DFT results

## 3R-Lu₂CCl₂, under an applied pressure of 1.5 GPa
rVV10 results
calculated lowest direct bandgap: 1.013 eV

## CN (Pnnm), +0.5% (010) biaxial strain
r2SCAN results
distance from N to its farthest first-shell neighbor: 1.484 Å
strain along the (010) plane normal: -0.260 %

## Ti₅In (P2/m)
PET-OMat-S (machine-learned potential) results
V/N: 18.0 Å^3/atom

## ScCu₂Sn₃ (P6/mmm), lattice parameters set to ScCu₂Al₃ values
LDA results
DOS near EF (about ±0.2 eV): 0.462 states/eV per atom

## NbGa₃ (I4/mmm), -0.8% [001] uniaxial strain
r2SCAN results
remark: doubtful
ρab (phonon-limited, 300 K): 24.11 micro-ohm cm
phonon-limited resistivity along the c axis at 300 K: 26.21 micro-ohm cm
EPC constant λ: 0.112
electron mean free path λ (300 K): 28.74 nm

## AgSnSb (F4̄3m)
HSE06 results
V/N: 26.3 Å^3/atom

## Cs₂LiGaCl₆ (P3̄m1)
r2SCAN results
static dielectric constant κ: 7.1

## Na4LiInO4 (C2)
r²SCAN+D3(BJ)-ATM results
orientationally averaged electronic relative permittivity εr,∞: 3.247
mean long-wavelength refractive index: 1.802

## ZrWS4 (P-6m2)
r²SCAN+D3(BJ) results
E_form: -1.23 eV/atom

## KGeP (R3m)
LDA results
E_form: -0.37 eV/atom

## TaMo₂Pt (P4₂/mmc)
MACE-MPA-0 (machine-learned potential) results
V/N: 16.2 Å^3/atom

## CsRb₂ReO₄ (I4̄)
PBEsol results
E_form: -1.68 eV/atom

## Ba₂In₂O₅ (I4̄2m)
r2SCAN results
frequency of the lowest Γ-point optical mode (negative values denote imaginary frequencies): 96.05 cm-1
orientationally averaged electronic relative permittivity εr,∞: 4.140
mean long-wavelength refractive index: 2.035
optical birefringence (extraordinary minus ordinary): -0.032

## CaZn₅Te₆ (P3m1)
MACE-MPA-0 (machine-learned potential) results
frequency of the lowest Γ-point optical mode (negative values denote imaginary frequencies): 10.82 cm-1

## TiIrZnAl (F4̄3m)
SCAN results
V/N: 14.0 Å^3/atom

## Cd₂MgHg₂ZnS₆ (Cm)
PBEsol results
remark: doubtful
static dielectric constant κ: 11.5

## Hf₂ZrTi₃N₆ (C2/m), +1.6% strain along [100], no Poisson relaxation
HSE06 results
DOS near EF (about ±0.4 eV): 0.320 states/eV per atom
E(ε) − E(0): 3.975 meV atom⁻¹
uniaxial tensile stress (negative in compression): 7.349 GPa

## delafossite LaCuO₂ (R3̄m), +2% [112̄0] uniaxial strain
r2SCAN results
V/N: 18.2 Å^3/atom
lab value: unstrained LaCuO2 (R-3m): volume 18.10 Å³/atom (diffraction)

## Sn₂S₂SeTe (P3m1), -0.5% [11̄00] uniaxial strain
rVV10 results
DOS near EF (about ±0.2 eV): 0.273 states/eV per atom
E(ε) − E(0): 0.117 meV atom⁻¹
uniaxial tensile stress (negative in compression): -0.278 GPa

## Hf₂Nb₂CN (Cmmm), lattice parameters set to Hf₂Zr₂CN values
PBEsol results
DOS near EF (about ±0.2 eV): 0.530 states/eV per atom
direction-averaged ωp: 3.790 eV
direction-averaged resistivity scaling figure of merit (ρ0λ): 14.62 10⁻¹⁶ Ω m²

## Al₃Pb (Pm3̄m)
EAM (force field) results
K0: 56 GPa

## YSBr (Pmmn)
HSE06 results
calculated band gap Eg: 3.86 eV

## CsRbNa2Zr2O6 (Amm2)
r2SCAN results
effective mass of electrons: 0.56 m_0

## Ba₂Ag₂SeTeF₂ (P4mm)
TASK results
effective mass of electrons: 0.42 m_0

## Al₃B₂As₅ (R3m)
PBEsol results
calculated band gap Eg: 0.44 eV

## Cd5ZnS4Se2 (Pmm2)
r2SCAN results
effective mass of electrons: 0.14 m_0

## CdIn2S4 (I-42m), +3% shear strain between [001] and [100]
PET-MAD-S 1.6 (machine-learned potential) results
E(ε) − E(0): 1.477 meV atom⁻¹
shear stress σs: 0.614 GPa

## half-Heusler ScRhTe
MS2 results
V/N: 20.3 Å^3/atom

## KCN (Pmmn), +6.75% [001]/[100] shear strain
r2SCAN results
average nearest-neighbour interatomic distance: 1.731 Å
d_min(C–first shell): 1.169 Å
distance from C to its farthest first-shell neighbor: 1.169 Å

## Ga₂Al₂AsSb₃ (P3m1)
LDA results
E_form: -0.14 eV/atom

## BaSrSn2S4 (P2/m)
HSE06 results
remark: doubtful
hole eff. mass (directional harmonic avg.): 0.504 m_0

## Na5InO4 (C2/m)
HSE06 results
remark: doubtful
hole eff. mass (directional harmonic avg.): 1.723 m_0